Relaxed structures from a DFT study of interstitial Cu in LiTaO3 (R3c)

They can include metastable forms and reference structures, such as a clean host or a free molecule. Learned potentials proposed many of the starting structures, and made any amorphous part.

A periodic cell (CuLi38O114Ta38, charge +4, atomic moments summing to 0.9 μB), relaxed in r2SCAN:
191
Lattice="7.706 10.3812 4.6005 12.8434 -1.483 -4.6005 -5.1374 11.8642 -4.6005" pbc="T T T"
Li 7.712 10.387 -9.146
O 8.336 8.949 -7.514
O 6.118 10.551 -7.501
O 8.626 11.651 -7.517
Li 5.16 8.874 -6.856
Li 10.264 8.912 -6.91
Li 7.728 13.331 -6.886
Ta 10.246 5.9 -6.161
Ta 2.616 10.342 -6.156
Ta 7.665 10.394 -6.191
Ta 10.288 14.844 -6.179
Li 12.848 7.408 -5.315
O 1.926 11.891 -5.251
O 12.19 2.989 -5.227
O 9.257 4.581 -5.205
O 6.789 5.722 -5.208
O 11.917 5.699 -5.22
O 9.623 7.445 -5.203
O 4.507 7.479 -5.223
O 1.562 9.066 -5.179
O 6.698 9.065 -5.211
O 11.834 9.072 -5.215
O -0.927 10.164 -5.17
O 4.212 10.182 -5.206
O 9.343 10.181 -5.214
O 7.074 11.93 -5.21
O 12.191 11.93 -5.202
O 4.143 13.522 -5.219
O 9.288 13.521 -5.203
O 6.806 14.622 -5.226
O 11.928 14.639 -5.205
O 9.634 16.384 -5.217
O 11.819 17.981 -5.237
Li 10.242 2.94 -4.601
Li 2.587 7.41 -4.568
Li 7.708 7.401 -4.556
Li -0.005 11.88 -4.571
Li 10.276 11.889 -4.612
Li 7.739 16.281 -4.582
Li 12.912 16.302 -4.584
Li 5.146 11.868 -4.549
Ta 12.827 4.349 -3.959
Ta 10.244 -0.006 -3.888
Ta 7.688 4.424 -3.868
Ta 10.219 8.945 -3.941
Ta 2.567 13.34 -3.884
Ta -2.56 13.357 -3.859
Ta 7.722 13.385 -3.899
Ta 12.832 13.372 -3.868
Ta 10.389 17.777 -3.925
Ta 15.419 17.795 -3.875
Ta 0.002 8.897 -3.794
Ta 5.157 8.875 -3.849
O 8.568 -0.241 -2.952
O 13.587 5.933 -2.962
O 13.756 8.798 -2.957
O 8.359 14.952 -2.954
O 8.547 17.845 -3.004
O 5.814 1.482 -2.876
O 10.915 1.531 -2.924
O 3.589 3.12 -2.942
O 8.719 3.136 -2.895
O 13.858 3.119 -2.918
O 6.048 4.226 -2.909
O 11.23 4.26 -2.904
O 3.213 5.982 -2.926
O 8.328 5.97 -2.915
O 11.216 7.516 -2.925
O 6.147 7.565 -2.893
O 3.497 8.678 -2.917
O 8.627 8.682 -2.915
O 5.784 10.433 -2.922
O 10.926 10.395 -2.901
O 16.059 10.438 -2.919
O -1.554 12.03 -2.916
O 3.592 12.033 -2.926
O 8.711 12.029 -2.923
O 13.855 12.05 -2.91
O 0.922 13.128 -2.925
O 11.204 13.128 -2.893
O 16.328 13.145 -2.892
O 6.084 13.163 -2.906
O -1.919 14.878 -2.902
O 3.206 14.89 -2.944
O 13.477 14.9 -2.917
O 1.02 16.466 -2.908
O 6.139 16.483 -2.91
O 11.231 16.477 -2.886
O 16.423 16.474 -2.915
O 3.496 17.619 -2.887
O 13.752 17.576 -2.942
O 10.932 19.322 -2.922
O 0.986 7.577 -2.845
O -1.63 8.704 -2.84
O 0.657 10.405 -2.842
Li 10.182 5.879 -2.353
Li 15.513 5.881 -2.352
Li 12.844 10.495 -2.379
Li -0.004 5.91 -2.322
Li 5.146 5.919 -2.265
Li 2.597 10.384 -2.324
Li 7.681 10.361 -2.283
Li 0.003 14.834 -2.28
Li 5.106 14.836 -2.26
Li 15.398 14.827 -2.26
Li 7.717 1.471 -2.229
Li 10.268 14.836 -2.23
Ta 12.884 7.408 -2.044
Li 7.689 19.282 -1.748
Ta 0.017 2.911 -1.599
Ta 10.3 2.931 -1.607
Ta 5.122 2.984 -1.56
Ta 2.608 7.395 -1.562
Ta 7.726 7.395 -1.57
Ta 18.024 7.464 -1.616
Ta 0.001 11.9 -1.561
Ta 5.181 11.903 -1.602
Ta 10.216 11.866 -1.617
Ta 15.39 11.856 -1.57
Ta 2.56 16.283 -1.553
Ta 7.659 16.291 -1.551
Ta 12.867 16.321 -1.559
Ta 5.142 20.787 -1.554
O 9.347 16.118 -0.65
O 1.926 0.035 -0.607
O 4.115 1.645 -0.628
O 6.779 2.742 -0.626
O 1.644 2.75 -0.612
O 4.497 4.5 -0.606
O 9.723 4.537 -0.635
O 1.587 6.073 -0.617
O 6.73 6.077 -0.599
O 4.247 7.203 -0.606
O 9.39 7.196 -0.615
O 14.435 7.283 -0.622
O 1.953 8.943 -0.616
O 7.078 8.93 -0.61
O 17.341 8.955 -0.623
O 4.164 10.547 -0.624
O 9.274 10.525 -0.619
O 14.386 10.516 -0.617
O 19.53 10.539 -0.613
O 6.803 11.644 -0.62
O 11.919 11.585 -0.634
O 1.656 11.677 -0.615
O 17.04 11.653 -0.604
O 4.505 13.396 -0.614
O 9.64 13.384 -0.62
O 14.747 13.38 -0.6
O 1.566 14.978 -0.603
O 6.722 14.991 -0.605
O 11.832 15.002 -0.63
O 4.228 16.083 -0.629
O 1.945 17.839 -0.621
O 7.075 17.842 -0.577
O 4.143 19.438 -0.629
O 1.646 20.555 -0.618
O 12.026 6.197 -0.506
O 12.222 8.754 -0.519
Li 2.587 4.443 0.04
Li 7.682 4.397 0.019
Li 5.177 8.875 -0.007
Li 10.238 8.885 0.033
Li 15.443 8.934 -0.012
Li 2.566 13.352 0.04
Li 12.812 13.397 -0.029
Li 5.129 17.776 0.035
Li 7.707 13.339 0.059
Cu 12.875 7.421 0.626
Ta 2.668 10.409 0.644
Ta 5.17 5.928 0.735
Ta 10.203 5.89 0.731
Ta 7.734 10.355 0.704
Ta 12.816 10.481 0.701
Ta 5.111 14.822 0.75
Ta 10.276 14.832 0.719
O 13.694 8.849 1.604
O 3.513 5.711 1.688
O 11.066 7.437 1.666
O 5.782 7.468 1.696
O 8.75 9.028 1.663
O 3.552 9.072 1.696
O 6.066 10.177 1.673
O 11.204 10.173 1.684
O 8.36 11.888 1.69
O 6.146 13.503 1.677
O 8.632 14.607 1.675
O 5.773 16.362 1.678
Li 5.141 11.89 2.326
Li 7.707 7.42 2.375
Li 10.295 11.875 2.351

A periodic cell (CuLi16O48Ta16, charge +5), relaxed in HSE06:
81
Lattice="5.1374 -8.8982 0 -5.1374 -8.8982 0 -5.1374 -2.9661 -9.201" pbc="T T T"
Ta -5.207 -14.748 -8.54
Ta -7.653 -10.355 -8.534
Ta -5.084 -5.893 -8.542
Ta -2.554 -10.409 -8.392
O -4.173 -16.122 -7.567
O -1.639 -15.005 -7.631
O -4.091 -7.203 -7.57
O -4.488 -4.348 -7.589
O -4.149 -19.47 -7.514
O -6.776 -15.001 -7.491
O -4.503 -13.277 -7.529
O -6.681 -11.671 -7.539
O -4.212 -10.561 -7.487
O -7.012 -8.825 -7.527
O -1.922 -8.846 -7.468
O -1.56 -11.693 -7.423
Li -5.085 -8.827 -7.058
Li -2.547 -13.352 -7.047
Li -7.733 -13.312 -7.033
Li 0.001 -8.895 -6.865
Ta -2.643 -16.23 -6.451
Ta -5.154 -11.859 -6.295
Ta 0.126 -11.82 -6.244
Ta -2.566 -7.451 -6.231
O -3.127 -14.754 -5.265
O -6.12 -13.209 -5.258
O -3.475 -12.026 -5.265
O -3.623 -8.699 -5.254
O -3.426 -3.192 -5.256
O -3.491 -17.479 -5.219
O -5.821 -10.323 -5.235
O -0.527 -10.32 -5.237
O -0.964 -7.595 -5.209
O -0.816 -13.323 -5.148
O -6.018 -7.387 -5.13
O -3.421 -5.903 -5.148
Li -5.078 -14.868 -4.675
Li 2.483 -10.338 -4.652
Li -2.481 -10.285 -4.646
Cu 0.014 -14.812 -4.268
Ta -2.633 -13.193 -4.001
Ta -5.187 -9.013 -3.985
Ta -2.407 -4.416 -3.953
Li -2.596 -16.256 -3.904
Ta 0.024 -8.87 -3.906
O -1.44 -14.709 -3.082
O 0.851 -13.637 -3.064
O -4.522 -7.21 -3.069
O -1.922 -11.759 -2.977
O 1.049 -10.167 -2.953
O 0.775 -7.348 -2.952
O -1.658 -17.892 -2.936
O -4.098 -13.564 -2.925
O -4.141 -10.122 -2.922
O -1.602 -9.076 -2.948
O -1.5 -5.735 -2.942
O -1.956 -2.938 -2.917
Li -0.007 -11.785 -2.421
Li -2.486 -7.374 -2.404
Li 0.02 -2.953 -2.205
Li 2.564 -7.513 -1.824
Ta 2.56 -10.367 -1.586
Ta -2.554 -10.321 -1.619
Ta 0.073 -5.937 -1.593
Ta 0.005 -14.814 -1.428
O 1.526 -11.671 -0.662
O -3.553 -11.63 -0.666
O -3.174 -8.769 -0.673
O -0.535 -4.385 -0.679
O -0.919 -1.699 -0.684
O -0.97 -16.151 -0.577
O -0.688 -13.278 -0.642
O -0.929 -10.547 -0.624
O 1.983 -8.851 -0.555
O -0.972 -7.213 -0.633
O 1.696 -6.187 -0.603
O -3.468 -6.06 -0.62
Li -2.47 -4.352 -0.216
Li -5.092 -8.948 -0.05
Li 0.03 -8.861 -0.133
Li 2.5 -4.43 -0.036

A periodic cell (CuLi16O48Ta16, charge +4, net moment 1 μB), relaxed in HSE06 with forces of up to 0.19 eV/Å left:
81
Lattice="5.1374 -8.8982 0 -5.1374 -8.8982 0 -5.1374 -2.9661 -9.201" pbc="T T T"
Li -7.668 -16.253 -9.186
Li -2.62 -16.293 -9.19
Li -5.118 -11.895 -9.194
Ta -7.646 -10.336 -8.532
Ta -2.644 -10.312 -8.532
Ta -5.147 -5.998 -8.543
Ta -5.132 -14.82 -8.366
O -1.636 -11.75 -7.566
O -4.397 -4.414 -7.553
O -4.241 -19.395 -7.542
O -1.575 -15.022 -7.483
O -6.747 -11.638 -7.486
O -4.232 -10.582 -7.515
O -1.943 -8.896 -7.486
O -7.062 -8.824 -7.522
O -4.109 -7.24 -7.519
O -4.099 -16.112 -7.449
O -6.762 -15.071 -7.444
O -4.539 -13.275 -7.444
Li -7.602 -13.388 -6.969
Li -2.653 -13.404 -6.962
Li -5.147 -17.681 -6.945
Li -5.132 -8.877 -6.85
Ta -0.02 -11.87 -6.629
Ta -2.515 -16.359 -6.179
Ta -5.136 -11.781 -6.173
Ta -2.622 -7.431 -6.17
O -3.556 -17.605 -5.175
O -3.149 -14.744 -5.226
O -6.24 -13.113 -5.226
O -0.929 -13.125 -5.208
O -3.54 -12.063 -5.161
O -5.781 -10.298 -5.192
O -3.586 -8.736 -5.199
O -0.927 -7.727 -5.215
O -6.046 -7.622 -5.192
O -3.188 -5.894 -5.175
O 1.432 -11.999 -5.083
O -0.609 -10.534 -5.093
Li -5.153 -14.832 -4.795
Li -2.616 -10.365 -4.577
Li -5.119 -5.969 -4.609
Li -2.539 -19.224 -4.549
Cu -0.013 -11.878 -3.964
Ta -2.648 -13.413 -3.911
Ta -5.128 -8.883 -3.858
Ta 0.013 -8.807 -3.86
Ta -2.487 -4.47 -3.882
O 0.808 -13.318 -2.998
O -1.647 -11.841 -3.016
O -1.623 -18.032 -2.887
O -1.585 -14.626 -2.9
O -4.218 -13.522 -2.889
O 0.926 -10.319 -2.927
O -4.072 -10.187 -2.909
O -1.598 -9.097 -2.888
O -4.526 -7.318 -2.906
O 0.669 -7.345 -2.889
O -1.582 -5.77 -2.886
O -1.949 -2.935 -2.899
Li -2.528 -16.342 -2.307
Li -5.117 -11.795 -2.322
Li -2.616 -7.413 -2.312
Li 0.027 -11.83 -1.714
Ta -0.049 -14.807 -1.563
Ta 2.567 -10.397 -1.561
Ta -2.532 -10.337 -1.561
Ta 0 -5.917 -1.581
O -3.555 -11.689 -0.668
O 1.933 -8.83 -0.651
O -3.504 -6.125 -0.656
O -1.021 -16.11 -0.62
O -0.6 -13.281 -0.557
O -3.182 -8.842 -0.619
O -0.988 -7.232 -0.602
O 1.63 -6.1 -0.596
O -0.651 -4.406 -0.605
O -0.932 -1.702 -0.612
O 1.559 -11.655 -0.538
O -0.939 -10.603 -0.545
Li -5.143 -8.886 -0.524

A periodic cell (CuLi16O48Ta16, charge +3, net moment 2 μB), relaxed in HSE06 with forces of up to 0.13 eV/Å left:
81
Lattice="5.1374 -8.8982 0 -5.1374 -8.8982 0 -5.1374 -2.9661 -9.201" pbc="T T T"
Ta -5.171 -14.766 -8.535
Ta -7.678 -10.377 -8.538
Ta -5.086 -5.896 -8.543
Ta -2.556 -10.374 -8.403
O -4.146 -16.119 -7.577
O -1.629 -14.996 -7.616
O -7.018 -8.834 -7.562
O -4.099 -7.2 -7.563
O -4.485 -4.358 -7.578
O -4.159 -19.474 -7.534
O -6.762 -15.008 -7.518
O -4.499 -13.279 -7.534
O -6.679 -11.67 -7.541
O -1.554 -11.678 -7.468
O -4.204 -10.561 -7.494
O -1.917 -8.834 -7.491
Li -7.716 -13.315 -6.963
Li -2.549 -13.335 -6.979
Li -5.093 -8.843 -6.976
Li -5.129 -17.787 -6.886
Ta -2.585 -16.267 -6.424
Ta -5.149 -11.852 -6.249
Ta 0.078 -11.841 -6.219
Ta -2.56 -7.404 -6.211
O -3.132 -14.779 -5.255
O -6.131 -13.185 -5.253
O -3.478 -12.054 -5.259
O -3.597 -8.692 -5.252
O -3.445 -3.171 -5.252
O -3.51 -17.501 -5.23
O -0.878 -13.238 -5.2
O -5.787 -10.318 -5.233
O -0.551 -10.308 -5.249
O -0.944 -7.589 -5.218
O -6.07 -7.484 -5.198
O -3.318 -5.886 -5.204
Li -5.091 -14.83 -4.682
Li -2.511 -10.317 -4.654
Li -2.606 -19.238 -4.646
Cu 0.011 -14.815 -4.35
Ta -2.608 -13.249 -3.966
Ta -5.151 -8.953 -3.953
Li -2.581 -16.257 -3.896
Ta 0.019 -8.874 -3.916
Ta -2.472 -4.41 -3.922
O -1.514 -14.703 -3.034
O 0.899 -13.596 -3.02
O -1.917 -11.777 -2.971
O 1.038 -10.169 -2.952
O -1.608 -9.075 -2.952
O 0.765 -7.351 -2.953
O -4.515 -7.276 -3.028
O -1.661 -17.892 -2.948
O -4.143 -13.55 -2.938
O -4.135 -10.153 -2.931
O -1.519 -5.732 -2.945
O -1.934 -2.908 -2.933
Li 0.019 -11.826 -2.384
Li -2.538 -7.38 -2.393
Li 0.015 -2.95 -2.245
Li 2.589 -7.46 -1.833
Ta 2.57 -10.353 -1.596
Ta -2.543 -10.343 -1.628
Ta 0.049 -5.932 -1.601
Ta 0.007 -14.811 -1.505
O -0.655 -13.274 -0.657
O 1.555 -11.659 -0.661
O -3.545 -11.646 -0.664
O -3.175 -8.803 -0.667
O -0.977 -7.222 -0.651
O -0.56 -4.384 -0.675
O -0.911 -1.681 -0.681
O -0.983 -16.126 -0.595
O -0.919 -10.554 -0.637
O 1.981 -8.835 -0.584
O 1.674 -6.162 -0.608
O -3.482 -6.095 -0.637
Li -2.505 -4.384 -0.187
Li 0.034 -8.863 -0.073
Li -5.109 -8.913 -0.024
Li 2.54 -4.432 -0.024

A periodic cell (CuLi16O48Ta16, charge +2, net moment 1 μB), relaxed in HSE06:
81
Lattice="5.1374 -8.8982 0 -5.1374 -8.8982 0 -5.1374 -2.9661 -9.201" pbc="T T T"
Ta -5.155 -14.767 -8.55
Ta -7.689 -10.396 -8.543
Ta -5.093 -5.897 -8.538
Ta -2.547 -10.368 -8.411
O -4.148 -16.126 -7.594
O -6.753 -15.016 -7.556
O -1.627 -14.993 -7.596
O -7.037 -8.837 -7.588
O -4.481 -4.372 -7.559
O -4.166 -19.488 -7.532
O -4.494 -13.278 -7.542
O -6.674 -11.668 -7.543
O -1.551 -11.679 -7.474
O -4.189 -10.557 -7.498
O -1.896 -8.827 -7.514
O -4.105 -7.195 -7.549
Li -5.103 -8.852 -6.957
Li -5.123 -17.794 -6.905
Li -7.691 -13.334 -6.909
Li -2.552 -13.325 -6.922
Ta -2.587 -16.284 -6.421
Ta -5.127 -11.862 -6.223
Ta 0.062 -11.854 -6.207
Ta -2.539 -7.387 -6.215
O -3.467 -12.077 -5.256
O -3.584 -8.673 -5.254
O -3.145 -5.839 -5.257
O -3.528 -17.524 -5.24
O -3.137 -14.801 -5.237
O -0.898 -13.244 -5.21
O -6.11 -13.15 -5.228
O -5.765 -10.312 -5.24
O -0.569 -10.322 -5.239
O -6.119 -7.565 -5.236
O -0.918 -7.602 -5.231
O -3.456 -3.159 -5.237
Li -2.588 -19.242 -4.65
Li -5.115 -14.815 -4.65
Li -2.526 -10.348 -4.653
Cu 0.023 -14.844 -4.511
Ta -5.14 -8.931 -3.953
Li -2.578 -16.275 -3.892
Ta -2.6 -13.308 -3.913
Ta 0.014 -8.875 -3.919
Ta -2.507 -4.399 -3.889
O -4.532 -7.254 -3.079
O 0.941 -13.544 -2.962
O -1.921 -11.789 -2.968
O -1.613 -9.076 -2.953
O 0.749 -7.348 -2.953
O -1.653 -17.881 -2.95
O -1.647 -14.694 -2.902
O -4.194 -13.529 -2.944
O -4.13 -10.153 -2.937
O 1.041 -10.163 -2.949
O -1.532 -5.729 -2.932
O -1.904 -2.874 -2.94
Li 0.033 -11.829 -2.368
Li -2.568 -7.369 -2.373
Li -5.127 -11.841 -2.273
Li 2.594 -7.389 -1.832
Ta -0.01 -14.804 -1.571
Ta -2.544 -10.355 -1.635
Ta 2.584 -10.337 -1.605
Ta 0.034 -5.926 -1.601
O -0.629 -13.264 -0.671
O -3.547 -11.655 -0.662
O 1.576 -11.646 -0.663
O -0.913 -10.551 -0.654
O -3.182 -8.825 -0.665
O -0.983 -7.227 -0.656
O -3.503 -6.139 -0.661
O -0.58 -4.385 -0.659
O -0.904 -1.668 -0.669
O -0.98 -16.116 -0.599
O 1.986 -8.819 -0.597
O 1.651 -6.15 -0.596
Li -2.537 -4.419 -0.208
Li -2.567 -13.332 -0.019
Li -5.117 -8.889 -0.017
Li 0.038 -8.854 -0.038

A periodic cell (CuLi16O48Ta16, charge +1), relaxed in HSE06:
81
Lattice="5.1374 -8.8982 0 -5.1374 -8.8982 0 -5.1374 -2.9661 -9.201" pbc="T T T"
Li -5.105 -11.827 -9.191
Ta -5.158 -14.771 -8.551
Ta -7.69 -10.392 -8.546
Ta -5.095 -5.894 -8.548
Ta -2.554 -10.361 -8.421
O -4.149 -16.133 -7.586
O -6.761 -15.021 -7.557
O -1.628 -14.991 -7.592
O -7.028 -8.838 -7.59
O -4.484 -4.369 -7.556
O -4.17 -19.469 -7.539
O -4.502 -13.284 -7.545
O -6.677 -11.662 -7.541
O -1.546 -11.664 -7.496
O -4.19 -10.563 -7.499
O -1.906 -8.819 -7.506
O -4.119 -7.198 -7.543
Li -5.129 -17.788 -6.92
Li -7.67 -13.33 -6.888
Li -2.564 -13.296 -6.896
Li -5.119 -8.884 -6.896
Ta -2.586 -16.297 -6.42
Ta -5.137 -11.853 -6.184
Ta 0.057 -11.831 -6.21
Ta -2.54 -7.39 -6.213
O -0.579 -10.29 -5.251
O -3.112 -5.821 -5.264
O -3.537 -17.531 -5.238
O -3.122 -14.817 -5.229
O -6.123 -13.15 -5.221
O -0.994 -13.106 -5.235
O -3.486 -12.091 -5.236
O -5.744 -10.327 -5.215
O -3.571 -8.681 -5.237
O -6.141 -7.665 -5.241
O -0.923 -7.588 -5.222
Cu -5.102 -5.952 -5.161
O -3.469 -3.145 -5.222
Li -5.117 -14.791 -4.627
Li -2.547 -10.374 -4.647
Li -7.683 -10.342 -4.633
Li -2.554 -16.292 -3.892
Ta -2.551 -13.336 -3.906
Ta -5.105 -8.861 -3.905
Ta 0.011 -8.874 -3.919
Ta -2.558 -4.41 -3.872
O 0.748 -7.347 -2.955
O -1.655 -17.887 -2.948
O -1.638 -14.715 -2.889
O -4.186 -13.54 -2.949
O 0.974 -13.515 -2.876
O -1.911 -11.804 -2.95
O -4.124 -10.188 -2.942
O 1.031 -10.161 -2.943
O -1.613 -9.08 -2.945
O -4.479 -7.379 -2.886
O -1.537 -5.728 -2.931
O -1.91 -2.871 -2.94
Li -5.127 -11.849 -2.349
Li 0.03 -11.832 -2.308
Li -2.546 -7.377 -2.303
Li 2.603 -7.359 -1.827
Ta 0.007 -14.814 -1.62
Ta -2.556 -10.364 -1.642
Ta 2.587 -10.334 -1.612
Ta 0.032 -5.914 -1.612
O -0.617 -13.266 -0.664
O -3.545 -11.666 -0.651
O 1.581 -11.634 -0.654
O -0.917 -10.558 -0.654
O -3.175 -8.84 -0.651
O -0.985 -7.227 -0.668
O -0.591 -4.378 -0.663
O -0.904 -1.657 -0.662
O -0.999 -16.091 -0.588
O 1.98 -8.814 -0.603
O -3.499 -6.138 -0.637
O 1.642 -6.137 -0.596
Li -2.555 -4.425 -0.225
Li 0.007 -17.755 -0.028
Li -2.539 -13.335 -0.024

A periodic cell (CuLi16O48Ta16, net moment 1 μB), relaxed in HSE06 with forces of up to 0.16 eV/Å left:
81
Lattice="5.1374 -8.8982 0 -5.1374 -8.8982 0 -5.1374 -2.9661 -9.201" pbc="T T T"
Li -5.098 -11.837 -9.174
Ta -5.151 -14.791 -8.595
Ta -7.692 -10.384 -8.549
Ta -5.095 -5.894 -8.547
Ta -2.533 -10.376 -8.449
O -4.145 -16.145 -7.588
O -6.767 -15.011 -7.558
O -1.63 -14.992 -7.59
O -7.022 -8.84 -7.581
O -4.48 -4.369 -7.553
O -4.173 -19.462 -7.541
O -4.521 -13.293 -7.526
O -6.687 -11.663 -7.547
O -1.535 -11.682 -7.503
O -4.199 -10.56 -7.496
O -1.944 -8.842 -7.462
O -4.126 -7.193 -7.543
Li -5.151 -17.787 -6.93
Li -7.657 -13.339 -6.881
Li -2.582 -13.298 -6.911
Li -5.105 -8.89 -6.897
Ta -2.595 -16.301 -6.422
Ta -5.115 -11.849 -6.222
Ta 0.054 -11.829 -6.213
Ta -2.505 -7.371 -6.238
O -0.586 -10.286 -5.255
O -3.533 -17.543 -5.235
O -3.123 -14.82 -5.227
O -6.121 -13.137 -5.207
O -0.997 -13.103 -5.235
O -3.475 -12.089 -5.239
O -5.744 -10.331 -5.21
O -3.57 -8.624 -5.189
O -6.145 -7.666 -5.237
O -0.893 -7.58 -5.228
O -3.131 -5.814 -5.247
O -3.472 -3.138 -5.226
Cu -5.113 -5.957 -5.139
Li -2.559 -10.358 -4.655
Li -5.118 -14.778 -4.644
Li -7.669 -10.349 -4.623
Li -2.542 -16.295 -3.89
Ta -2.554 -13.328 -3.907
Ta -5.095 -8.887 -3.945
Ta 0.01 -8.875 -3.92
Ta -2.539 -4.423 -3.902
O -4.191 -13.535 -2.95
O 0.751 -7.347 -2.956
O -1.679 -17.882 -2.942
O -1.643 -14.708 -2.898
O 0.972 -13.521 -2.883
O -1.903 -11.805 -2.944
O -4.108 -10.208 -2.95
O 1.016 -10.165 -2.946
O -1.619 -9.074 -2.948
O -1.532 -5.74 -2.928
O -1.931 -2.872 -2.923
O -4.531 -7.419 -2.825
Li -5.139 -11.844 -2.353
Li 0.05 -11.845 -2.297
Li -2.576 -7.383 -2.328
Li 2.629 -7.385 -1.832
Ta 0.034 -14.811 -1.661
Ta -2.56 -10.364 -1.645
Ta 2.607 -10.316 -1.64
Ta 0.034 -5.918 -1.612
O -0.63 -13.257 -0.652
O -0.918 -10.546 -0.661
O -3.179 -8.838 -0.652
O -0.977 -7.231 -0.659
O -0.594 -4.378 -0.663
O -0.894 -1.653 -0.662
O -1.01 -16.062 -0.554
O -3.544 -11.668 -0.649
O 1.581 -11.623 -0.646
O 1.959 -8.821 -0.596
O -3.481 -6.132 -0.641
O 1.641 -6.132 -0.603
Li -2.563 -4.404 -0.247
Li 0.002 -17.74 -0.046
Li -2.523 -13.341 -0.013

A periodic cell (CuLi16O48Ta16, charge +5), relaxed in DD-RSH-CAM with forces of up to 0.15 eV/Å left:
81
Lattice="5.1374 -8.8982 0 -5.1374 -8.8982 0 -5.1374 -2.9661 -9.201" pbc="T T T"
Li -2.653 -7.395 -9.179
Ta -7.61 -10.365 -8.586
Ta -5.193 -14.758 -8.519
Ta -5.08 -5.872 -8.537
Ta -2.567 -10.377 -8.384
O -1.59 -14.973 -7.567
O -7.01 -8.819 -7.573
O -4.076 -7.164 -7.559
O -4.495 -4.313 -7.599
O -4.137 -19.381 -7.546
O -4.112 -16.056 -7.544
O -6.749 -15.002 -7.46
O -4.502 -13.265 -7.537
O -6.692 -11.656 -7.55
O -4.197 -10.582 -7.465
O -1.956 -8.834 -7.463
O -1.559 -11.672 -7.423
Li -2.588 -13.328 -7.17
Li -5.064 -8.824 -7.139
Li -7.728 -13.321 -7.026
Li -5.159 -17.666 -6.877
Ta -2.549 -16.275 -6.422
Ta 0.163 -11.682 -6.366
Ta -5.149 -11.916 -6.282
Ta -2.571 -7.4 -6.197
O -6.17 -13.197 -5.257
O -3.497 -17.456 -5.216
O -3.03 -14.747 -5.22
O -0.807 -13.292 -5.16
O -3.517 -12.088 -5.227
O -5.875 -10.403 -5.245
O -0.512 -10.293 -5.243
O -3.619 -8.697 -5.225
O -0.955 -7.603 -5.219
O -6.045 -7.499 -5.172
O -3.518 -3.224 -5.24
O -3.368 -5.953 -5.127
Li -5.116 -14.87 -4.712
Li -2.463 -10.33 -4.667
Li 2.444 -10.383 -4.641
Cu -0.006 -14.876 -4.316
Ta -5.18 -9.129 -4.068
Li -2.54 -16.284 -3.885
Ta -2.69 -13.262 -3.917
Ta 0.031 -8.843 -3.916
Ta -2.479 -4.436 -3.921
O -1.481 -14.707 -3.015
O 0.866 -13.67 -3.022
O -1.891 -11.809 -2.984
O -4.113 -10.193 -2.963
O 1.08 -10.122 -2.961
O -4.613 -7.348 -2.986
O 0.75 -7.318 -2.957
O -1.589 -17.877 -2.927
O -4.183 -13.519 -2.892
O -1.573 -9.1 -2.939
O -1.528 -5.722 -2.915
O -1.99 -2.928 -2.932
Li 0.036 -11.76 -2.451
Li -2.324 -7.418 -2.26
Li -0.028 -2.936 -2.196
Li 2.586 -7.464 -1.814
Ta -2.542 -10.356 -1.644
Ta 2.561 -10.358 -1.591
Ta 0.065 -5.899 -1.594
Ta -0.027 -14.726 -1.424
O -3.554 -11.625 -0.659
O 1.533 -11.634 -0.654
O -3.138 -8.797 -0.683
O -0.983 -7.222 -0.667
O -0.916 -1.713 -0.696
O -0.992 -16.09 -0.577
O -0.703 -13.258 -0.564
O -0.935 -10.575 -0.626
O 2.014 -8.833 -0.571
O 1.65 -6.177 -0.577
O -3.495 -6.089 -0.645
O -0.55 -4.387 -0.64
Li -5.103 -8.925 -0.214
Li 0.054 -8.88 -0.173
Li -2.504 -4.352 -0.234

A periodic cell (CuLi16O48Ta16, charge +3, net moment 2 μB), relaxed in DD-RSH-CAM:
81
Lattice="5.1374 -8.8982 0 -5.1374 -8.8982 0 -5.1374 -2.9661 -9.201" pbc="T T T"
Ta -5.173 -14.765 -8.529
Ta -7.677 -10.377 -8.533
Ta -5.084 -5.895 -8.545
Ta -2.556 -10.376 -8.402
O -4.133 -16.097 -7.566
O -1.619 -15.01 -7.612
O -4.092 -7.189 -7.565
O -4.5 -4.359 -7.579
O -4.149 -19.493 -7.53
O -6.755 -15.022 -7.512
O -4.52 -13.278 -7.53
O -1.546 -11.664 -7.462
O -6.667 -11.65 -7.535
O -4.193 -10.582 -7.49
O -7.035 -8.834 -7.55
O -1.941 -8.835 -7.486
Li -7.716 -13.312 -6.978
Li -2.55 -13.335 -6.992
Li -5.09 -8.847 -6.992
Li -5.132 -17.787 -6.895
Ta -2.58 -16.262 -6.414
Ta -5.149 -11.853 -6.242
Ta 0.08 -11.848 -6.217
Ta -2.565 -7.4 -6.207
O -3.482 -12.075 -5.259
O -3.606 -8.682 -5.256
O -3.45 -3.184 -5.253
O -3.51 -17.484 -5.218
O -3.121 -14.78 -5.248
O -6.146 -13.172 -5.25
O -0.866 -13.242 -5.192
O -5.765 -10.312 -5.23
O -0.532 -10.311 -5.246
O -0.959 -7.604 -5.214
O -6.07 -7.468 -5.184
O -3.332 -5.897 -5.197
Li -2.604 -19.239 -4.657
Li -5.097 -14.832 -4.692
Li -2.509 -10.318 -4.663
Cu 0.009 -14.813 -4.348
Ta -2.61 -13.255 -3.96
Li -2.583 -16.252 -3.898
Ta -5.149 -8.945 -3.947
Ta 0.022 -8.874 -3.915
Ta -2.476 -4.411 -3.92
O -1.493 -14.686 -3.052
O -1.653 -17.904 -2.95
O 0.898 -13.619 -3.038
O -1.935 -11.777 -2.969
O 0.747 -7.352 -2.953
O -4.533 -7.266 -3.045
O -4.131 -13.565 -2.932
O 1.045 -10.155 -2.95
O -4.125 -10.126 -2.925
O -1.595 -9.091 -2.948
O -1.513 -5.718 -2.943
O -1.96 -2.913 -2.926
Li 0.02 -11.83 -2.398
Li -2.54 -7.381 -2.405
Li 0.013 -2.948 -2.253
Li 2.587 -7.461 -1.834
Ta 2.568 -10.351 -1.596
Ta -2.542 -10.342 -1.625
Ta 0.05 -5.933 -1.603
Ta 0.008 -14.814 -1.509
O -0.632 -13.278 -0.652
O -3.555 -11.631 -0.663
O 1.547 -11.641 -0.655
O -3.153 -8.803 -0.659
O -0.545 -4.384 -0.675
O -0.921 -1.696 -0.681
O -0.993 -16.111 -0.598
O -0.929 -10.572 -0.631
O 1.997 -8.834 -0.584
O -0.984 -7.203 -0.645
O 1.665 -6.179 -0.607
O -3.491 -6.108 -0.634
Li -2.505 -4.382 -0.197
Li 0.033 -8.862 -0.086
Li -2.597 -13.332 -0.035
Li -5.108 -8.914 -0.035
